Simulation summary

BiI₃ (bismuth(III) iodide) in #147, +1.2% biaxial strain in the (0001) plane by HSE06@PBE => calculated direct band gap 3.092 eV; vs measured: unstrained BiI3 (R-3): smallest direct gap = 1.96 eV (single crystal, spectroscopic ellipsometry)
ThCr2Si2-type BaNi₂As₂, -2.4% uniaxial strain along [110] by GGA-PBEsol => mean atomic volume 19.2 Å³/atom
LiLaHfTiO₆ in #216 by GGA-PBEsol (remark: doubtful) => electron effective mass m* 0.60 m₀
Mg3In3Si2 in Pm, -3.6% biaxial strain in the (001) plane by GGA-PBE => electronic density of states near the Fermi level (within about 0.2 eV) 0.339 states/eV per atom, energy difference ΔE with respect to the unstrained lattice 15.73 meV atom⁻¹, average in-plane stress (tensile positive) -3.353 GPa
CrB-type calcium monosilicide, -2% uniaxial strain along [010] by SevenNet-l3i5 (machine-learned potential) => energy difference ΔE with respect to the unstrained lattice 2.573 meV atom⁻¹, σ_uniaxial (tensile > 0) -1.762 GPa
B₂NP in #187 by rev-vdW-DF2 => enthalpy of formation 0.13 eV per atom
ordered Ta₀.₅Nb₀.₅N in #187, at 3 GPa by vdW-DF-C09 => calculated band gap 0.00 eV
In₂NP in #156 by GGA-PBE => volumetric mass density 5.433 g cm⁻³, average nearest-neighbor distance ⟨dNN⟩ 2.295 angstrom, a-axis length 3.877 angstrom, unit-cell parameter c 6.448 angstrom, average distance from the In site to its first coordination shell 2.284 angstrom
Cu₂FCl in #123, at 8 GPa by GGA-PBEsol (remark: doubtful) => electronic density of states near the Fermi level (within about 0.2 eV) 0.038 states/eV per atom
ordered Hf₀.₅Ti₀.₅S₂ in #164, +1% biaxial strain in the (0001) plane by PBE+D3(BJ) => energy difference ΔE with respect to the unstrained lattice 1.774 meV atom⁻¹, average in-plane stress (tensile positive) 1.658 GPa
TiZr₂TaSi₄ in #47 by GGA-PBE => electronic density of states near the Fermi level (within about 0.2 eV) 0.498 states/eV per atom
rutile GeO2 in P42/mnm, +1% biaxial strain in the (001) plane by GGA-PBE (remark: without LO-TO splitting) => highest Γ-point phonon frequency 770 1/cm; vs measured: unstrained GeO2 (rutile, P42/mnm): highest zone-centre phonon = 870 cm⁻¹ (single crystal, B2g, Raman)
Ni2Si in P-62m by WC => mean atomic volume 10.7 Å³/atom; vs measured: Ni2Si (P63/mmc): volume = 10.22 Å³/atom (diffraction)
ordered Sn₀.₂₅Ge₀.₇₅ in #164, +3% biaxial strain in the (0001) plane by GFN1-xTB (tight binding) => mean atomic volume 27.3 Å³/atom
KBiHf₂O₆ in #25, +3% uniaxial strain along [010] by r²SCAN => σ_uniaxial (tensile > 0) 5.826 GPa
CdPbSeTe in #156 by GGA-PBEsol => mean atomic volume 36.4 Å³/atom
ordered Ta₀.₅Nb₀.₅P in #1, Imm2 order by HSEsol (remark: doubtful: it includes the strain energy of another functional's geometry) => ΔE relative to the Pc configuration -0.010 meV atom⁻¹
SrAgAs in P63/mmc, +2.4% uniaxial strain along [1-100], other dimensions held by MACE-MPA-0 (machine-learned potential) => lowest zone-centre optic mode frequency (negative when imaginary) 56.07 1/cm
CoNiSi₄ in #123, -2.25% uniaxial strain along [100] by GGA-PBE => unit-cell parameter c 5.448 angstrom, volumetric mass density 4.937 g cm⁻³, average nearest-neighbor distance ⟨dNN⟩ 2.313 angstrom, shortest Si nearest-neighbour distance 2.304 angstrom, longest Si bond length in the first coordination shell 2.810 angstrom, mean ε_trans 0.750 %
BiP (bismuth monophosphide) in #160 by PET-OMAD-S (machine-learned potential) (remark: without LO-TO splitting) => highest Γ-point phonon frequency 209 1/cm
PbI2, sheet by SCAN => electron affinity (EA) 3.73 eV
L12 NaPb₃ by DFT-LDA => mean atomic volume 27.3 Å³/atom; vs measured: volume = 29.13 Å³/atom (diffraction)
Sr₂HfTiO₆ in #87, -1% biaxial strain in the (001) plane by vdW-DF2 => mean atomic volume 13.4 Å³/atom
orthorhombic NiGe in Pnma, -0.8% biaxial strain in the (001) plane by PET-OMAD-S (machine-learned potential) => energy difference ΔE with respect to the unstrained lattice 1.030 meV atom⁻¹, average in-plane stress (tensile positive) -1.575 GPa